Calculated properties

## ZnNiMnF6 (space group #102)
r²SCAN+U results
average volume per atom: 11.9 A^3/atom

## CoRhGe2 (space group #11)
r²SCAN results
maximum on-site magnetic moment: 1.09 μB
spontaneous magnetization: 0.00 T
absolute spin polarisation at the Fermi level: 0.0 %
ferromagnetic stabilization energy relative to the lowest competing magnetic order: -72 meV per magnetic atom

## AlSeI (space group Pmn21)
GGA-PBE results
formation energy per atom: -0.78 eV atom⁻¹

## Cs2O (space group #58)
r²SCAN results
average volume per atom: 32.8 A^3/atom
experiment: Cs2O (R-3m): volume 33.10 Å³/atom (diffraction)

## Hf4ZrTi (space group P-6m2)
GGA-PBE results
B_0: 106 GPa
shear modulus of elasticity: 58 GPa
Young's modulus: 147 GPa

## Pr2Mg5Bi5 (space group R-3m)
r²SCAN results
ρ_calc: 6.66 g/cm^3
total DOS at the Fermi energy: 0.204 per eV per atom

## Sr2MnGeO6 (space group #225)
r²SCAN+U results
ρ_calc: 6.01 g/cm^3
E_compound − E_competing phases: 61 meV/atom

## Pb2YF7 (space group P1)
r²SCANh results
average volume per atom: 14.6 A^3/atom

## K2CuGaP2 (space group P42/m)
HSE results
magnetic moment: 0.00 Bohr magnetons per atom

## Eu3SnI8 (space group #6)
r²SCAN+rVV10 results
average volume per atom: 37.0 A^3/atom

## SrLaRu4As4 (space group C2/m)
GGA-PBEsol results
formation energy per atom: -0.72 eV atom⁻¹

## Cs2PtAs2 (space group Cmcm)
r²SCAN results
ρ_calc: 6.15 g/cm^3
E_compound − E_competing phases: 227 meV/atom
atomization energy per atom: 2.99 eV atom⁻¹
total DOS at the Fermi energy: 0.67 per eV per atom

## RbNaHfF6 (space group #129)
GGA-PBEsol results
magnetic moment: 0.00 Bohr magnetons per atom

## Ti3S2Br6 (space group #164), non-spin-polarized
r²SCAN+rVV10 results
ρ_calc: 4.29 g/cm^3
atomization energy per atom: 4.13 eV atom⁻¹
total DOS at the Fermi energy: 0.577 per eV per atom

## NaBa2IO6 (space group #225)
r²SCAN results
ρ_calc: 5.95 g/cm^3
E_compound − E_competing phases: -80 meV/atom
atomization energy per atom: 4.35 eV atom⁻¹

## Gd2LuPd2 (space group #148)
r²SCAN results
average volume per atom: 24.3 A^3/atom

## Sr4N2BrF (space group #166)
r²SCAN results
formation energy per atom: -1.79 eV atom⁻¹

## Cs3LuAl2O6 (space group #43)
HSE results
computed energy gap: 5.28 eV

## Fe2Mo3N6 (space group #193)
r²SCAN results
formation energy per atom: -0.40 eV atom⁻¹

## ZrSi3C4 (space group #156)
GGA-PBE results
computed energy gap: 0.47 eV

## Bi3Sb (space group Cmc21), no spin
r²SCAN+D4 results
average volume per atom: 34.6 A^3/atom

## LaUSe5 (space group Pmmn)
r²SCAN results
magnetic moment: 0.00 Bohr magnetons per atom

## Bi2SnO2F4 (space group #63)
GGA-PBE results
formation energy per atom: -1.93 eV atom⁻¹

## Mg2FeRuO6 (space group R3)
r²SCAN+U results
ρ_calc: 4.82 g/cm^3
E_compound − E_competing phases: 15 meV/atom

## Pd8Zn (space group #139)
r²SCAN results
magnetic moment: 0.00 Bohr magnetons per atom

## CsKFe4O7 (space group P312)
HSE results
computed minimum direct band gap: 3.37 eV
ρ_calc: 5.02 g/cm^3

## (C4H8O2)(Br2) (space group #12)
vdW-DF2 results
ρ_calc: 2.19 g/cm^3

## RbNaFeO3 (space group #63)
r²SCAN+U results
ρ_calc: 4.08 g/cm^3
E_compound − E_competing phases: 28 meV/atom

## UIrPtSi2 (space group P4/nmm)
r²SCAN results
maximum on-site magnetic moment: 2.34 μB
spontaneous magnetization: 0.00 T
absolute spin polarisation at the Fermi level: 0.0 %
ferromagnetic stabilization energy relative to the lowest competing magnetic order: -213 meV per magnetic atom

## CsHgOBr (space group #62)
r²SCAN+rVV10 results
magnetic moment: 0.00 Bohr magnetons per atom

## YbIrAs (space group #189), non-spin-polarized
r²SCAN results
formation energy per atom: -1.00 eV atom⁻¹

## ZrTaN3 (space group #62)
r²SCAN results
average volume per atom: 11.5 A^3/atom